Calculated properties

According to WC, PtInSn in No. 115 (remark: doubtful: it includes the strain energy of another functional's geometry) has a ΔEf of -0.4 eV/atom.

According to PET-OMat-S (machine-learned potential), PdS in No. 131 (keeping the PtS lattice) has a lowest zone-center optical phonon frequency (negative if imaginary) of 113.9 cm-1.

At the SevenNet-l3i5 (machine-learned potential) level, Mn2FeCo in No. 123 (remark: doubtful: it relaxed to a cell whose proportions differ from the given one's by over 8%; without LO-TO splitting) shows a highest-frequency Γ mode without LO–TO splitting of 275 cm-1.

According to DFT-PBEsol, Mn6SiSnC2 in No. 123 (-1.2% isotropic strain within the (001) plane) has an average volume per atom of 11 Å^3/atom.

At the DFT-HSE06 level, RbAlPBr in Cc shows a calculated VBM–CBM gap of 2.9 eV.

At the DFT-r2SCAN level, TiTaC2 in No. 123 (+2% [100] uniaxial strain) shows an average DOS within approximately ±0.2 eV of the Fermi level of 0.286 states/eV per atom, a Fermi velocity averaged over the Fermi surface of 7.219 10⁵ m/s, an energy difference ΔE with respect to the unstrained lattice of 6.794 meV per atom and a uniaxial stress (tension positive) of 10.01 GPa.

According to DFT-PBE, SnSi2 in Fm-3m has an average volume per atom of 24 Å^3/atom.

At the PBE+D3(BJ) level, SnGeS2Se2 in No. 6 (+1.6% [001] uniaxial strain) shows an energy difference ΔE with respect to the unstrained lattice of 1.912 meV per atom and a uniaxial stress (tension positive) of 1.697 GPa.

According to DFT-PBEsol, a sheet of MnFeP2Se6 has a total magnetic moment per atom of 0.5 Bohr magnetons per atom.

At the optB88-vdW level, ZnCdTe2 in No. 156 (-2.25% [11-20] uniaxial strain, lateral dimensions fixed) shows an electron effective mass m* of 0.06 mₑ.

According to DFT-PBE, SnGeSi2O8 in No. 6 has a unit-cell edge length a of 4.416 Å, a lattice parameter b of 2.893 Å, a c-axis lattice parameter of 8.985 Å, a crystal density of 5.433 g/cm3, an average nearest-neighbor distance ⟨dNN⟩ of 1.856 Å and a β angle of the conventional unit cell of 90.15 degrees.

According to PBE+D3(BJ), AuCl in No. 138 (remark: doubtful) has an average nearest-neighbor distance ⟨dNN⟩ of 2.335 Å, a c-axis lattice parameter of 10.76 Å and an average distance from the Cl site to its 2 nearest neighbors of 2.335 Å.

At the DFT-r2SCAN level, Ta3N5 in No. 44 (+3% biaxial strain parallel to (001), zero out-of-plane strain) (remark: doubtful) shows a direction-averaged hole mass mh (harmonic mean) of 1.312 mₑ and an energy difference ΔE with respect to the unstrained lattice of 35.05 meV per atom.

At the DFT-r2SCAN level, cubic SrF2 in No. 225 (+0.5% isotropic strain within the (110) plane) (remark: without LO-TO splitting) shows a highest-frequency Γ mode without LO–TO splitting of 290 cm-1. When unstrained SrF2 (fluorite, Fm-3m) is measured, the highest zone-centre phonon is 383 cm⁻¹ (300 K).

At the PET-OMat-S (machine-learned potential) level, Hf4CN3 in No. 65 (+1.5% [010] uniaxial strain) shows an average volume per atom of 12 Å^3/atom.

According to RPBE, SnAl2 in No. 180 has a ΔEf of 0.2 eV/atom.

At the PBE0@PBE level, LuGa2AlO6 in No. 146 shows a calculated VBM–CBM gap of 5.8 eV.

According to DFT-PBEsol, zinc-blende TiC has a compression modulus of 174 GPa. When TiC (NaCl structure, Fm-3m) is measured, the bulk modulus is 242 GPa (from elastic constants).

At the DFT-PBE level, RuCoNi in P3m1 (+3% biaxial strain in the (0001) plane, other dimensions held) shows an average DOS within approximately ±0.2 eV of the Fermi level of 1.486 states/eV per atom, a Fermi velocity averaged over the Fermi surface of 2.844 10⁵ m/s, a spin polarization around the Fermi energy of -18.35 % and a maximum atom-resolved spin moment of 1.517 Bohr magnetons.

At the DFT (LDA) level, Cd3MnTe4 in No. 25 (+4.5% isotropic strain within the (001) plane) shows a direction-averaged hole mass mh (harmonic mean) of 0.212 mₑ and a maximum atom-resolved spin moment of 4.363 Bohr magnetons.

At the DFT-PBEsol level, MgCu4O5 in P63mc (remark: doubtful) shows an average DOS within approximately ±0.4 eV of the Fermi level of 0.919 states/eV per atom and a spin polarization around the Fermi energy of -1.25 %.

According to DFT-PBEsol, C14 TaCr2 (at p = 10 GPa) has an average volume per atom of 13 Å^3/atom. Measurements on TaCr2 (P63/mmc) at ambient pressure find a volume of 14.11 Å³/atom (diffraction).

According to DFT-PBE, Ruddlesden-Popper La2CoO4 in No. 139 (+2% biaxial strain parallel to (110), zero out-of-plane strain) has a total magnetic moment per atom of 0.3 Bohr magnetons per atom.

At the DFT-PBE level, spinel Co2SiO4 (-1% [001] uniaxial strain) shows a total magnetic moment per atom of 0.9 Bohr magnetons per atom.

At the DFT-PBEsol level, gamma-Ag5Zn8 (+1.5% [111] uniaxial strain) shows an average volume per atom of 15 Å^3/atom. Experimentally, unstrained Ag5Zn8 (I-43m) has a volume of 15.62 Å³/atom (diffraction).

According to DFT (LDA), Cs2MgAsI in No. 46 (remark: doubtful) has a direction-averaged hole mass mh (harmonic mean) of 1.478 mₑ.

According to r2SCAN+rVV10, WMo3S6Te2 in Imm2 (-1.5% biaxial strain in the (010) plane) (remark: doubtful) has an electron effective mass m* of 0.62 mₑ.

According to PW91, wurtzite SiGe in P63mc (+2% uniaxial strain along [1-100], other dimensions held) (remark: without LO-TO splitting) has a highest-frequency Γ mode without LO–TO splitting of 392 cm-1. Experimentally, Si0.5Ge0.5 (diamond-type random alloy, Fd-3m) has a highest zone-centre phonon of 490 cm⁻¹ (film, 300 K, Raman scattering).

At the DFT-PBEsol level, 8H-ZnS (at p = 2 GPa) shows an electron effective mass m* of 0.18 mₑ. In the lab, ZnS (phase not stated) at ambient pressure shows an electron mass of 0.28 m_e (300 K).

According to DFT-PBE, Pd5CuSn2 in No. 25 (remark: doubtful: it includes the strain energy of another functional's geometry) has a ΔEf of -0.4 eV/atom.

At the DFT-PBE level, CoRu in No. 67 (keeping the CoFe lattice) shows an average DOS within approximately ±0.2 eV of the Fermi level of 1.724 states/eV per atom, a Fermi velocity averaged over the Fermi surface of 2.680 10⁵ m/s, a spin polarization around the Fermi energy of -21.91 % and a maximum atom-resolved spin moment of 1.540 Bohr magnetons.

According to DFT-r2SCAN, ilmenite-type ZnTiO3 has a direction-averaged hole mass mh (harmonic mean) of 1.438 mₑ.